Calculated properties

Compound & Space group & Functional & Result & measured \\
\hline
α-bismuth oxide & P2$_{1}$/c & PBE & ΔE$_{f}$ -1.19 eV/atom & formation enthalpy -578.2 kJ/mol, or -1.199 eV/atom (298 K) \\
bismuth oxyiodate & Pca2$_{1}$ & r2SCANh & lattice parameter a 5.651 Å; unit cell dimension b 11.117 Å; c-axis lattice parameter 5.732 Å & a = 5.658, b = 11.039, c = 5.748 Å (296 K, diffraction, on the paper's own axes) \\
GdCd4O(BO3)3 & Cm & HSEsol & theoretical bandgap 3.70 eV & - \\
bixbyite In2O3 & Ia-3 & MS2 & atomic volume 13.1 A^3/atom & volume 12.94 Å³/atom (diffraction) \\
CaB4O7 & P21/c & revPBE+D3 & ΔE$_{f}$ -2.54 eV/atom & formation enthalpy -3.013 eV/atom (298 K) \\
rock salt rubidium chloride & Fm$\bar{3}$m & r2SCANh & K$_{0}$ 17 GPa & bulk modulus 15.6 GPa (ultrasonic) \\
lacunar spinel V$_{4}$AlS$_{8}$ & F$\bar{4}$3m & LDA & μ$_{spin}$(V) 0.00 μB & - \\
Fe$_{2}$Ca$_{3}$Si$_{3}$O$_{12}$ & Ia$\bar{3}$d & RPBE & K$_{0}$ 123 GPa & bulk modulus 159 GPa (garnet, 300 K, natural sample, K' fixed at 4, high-pressure compression) \\
C40 tantalum disilicide & P6$_{4}$22 & OFR2 & lattice parameter a 4.768 Å; c-axis lattice parameter 6.553 Å & a = 4.77, c = 6.55 Å \\
zinc germanate & R$\bar{3}$ & PBE0 & lattice parameter a 14.291 Å; c-axis lattice parameter 9.545 Å & a = 14.19, c = 9.46 Å (R-3) \\
AgTlSe$_{2}$ & P$\bar{3}$1m & revPBE & atomic volume 30.7 A^3/atom & volume 28.01 Å³/atom (diffraction) \\
ε-iron monosilicide & P2$_{1}$3 & PBEsol & lattice parameter a 4.406 Å & a = 4.48 Å (fersilicite) \\